1. MgAgP (space group P-43m): r2SCAN formation energy -0.32 eV per atom
2. MoO3 (space group R3), temperature: 900, bands: hse06, carriers: electrons, doping: 19: strained cells' stresses (r²SCAN) longitudinal modulus, as AMSET was given it 64 GPa
3. TlSe (space group Fm-3m): r2SCAN net magnetic moment 0.00 μB per atom
4. Tl9BiTe6 (space group I4/m), temperature: 600, bands: hse06, doping: 21: Boltzmann transport in two models of scattering (r²SCAN's bands fitted to HSE06's, with spin-orbit coupling) two-signed Seebeck coefficient at 600 K -9 μV/K
5. WAs6O12 (space group R-3): HSE06 theoretical least direct gap 3.11 eV
6. Cd2SbAs (space group Pca21), temperature: 300: Boltzmann equation in r²SCAN+rVV10 mean lattice thermal conductivity at 300 K by the Boltzmann equation in r2SCAN 0.95 W/(m K), lattice thermal conductivity in its worst direction at 300 K by the Boltzmann equation in r2SCAN 0.84 W/(m K), ratio of the best direction's lattice thermal conductivity to the worst's at 300 K by the Boltzmann equation in r2SCAN 1.33, mean width of the phonons, as a share of their frequency, at 300 K by the Boltzmann equation in r2SCAN 4.15 %, share of the lattice thermal conductivity that is tunnelling between modes at 300 K by the Boltzmann equation in r2SCAN 13.50 %
7. Ta2OsAl3(11-20) surface (space group P63/mmc): PBEsol surface energy 2.27 J/m²
8. Li2MgNb4O8(001) surface (space group P2/m): r2SCAN (remark: may be polar) surface energy 2.00 J/m²
9. B2O3 (space group P212121): HSE06+D3 volume 12.5 Å³ per atom [experiment: B2O3 (P3121): volume 9.05 Å³/atom (diffraction)]
10. YThSb2 (space group I41/amd), spin-orbit: if heavy: the Boltzmann equation for a metal (on r²SCAN's electron-phonon coupling, with PBEsol's spin-orbit correction) phonon-limited resistivity at 300 K in r2SCAN, with any correction for spin-orbit coupling 21.11 μΩ cm, phonon-limited resistivity at 300 K along the best direction in r2SCAN, with any correction for spin-orbit coupling 21.02 μΩ cm, ratio of the highest to the lowest resistivity by direction in r2SCAN, with any correction for spin-orbit coupling 1.01, mean free path of electrons at 300 K in r2SCAN, with any correction for spin-orbit coupling 9.5 nm, Drude lifetime of the electrons at 300 K 13.7 fs, resistivity at 300 K of a square wire 8 nm wide in r2SCAN, with any correction for spin-orbit coupling 35.2 μΩ cm
11. Au2HgAsP (space group Cmc21): r²SCAN+rVV10 density 10.42 g/cm³, energy above competing phases 21 meV/atom, cohesive energy 3.07 eV/atom
12. MgAl3GeN5 (space group P21): r2SCAN static dielectric constant 8.3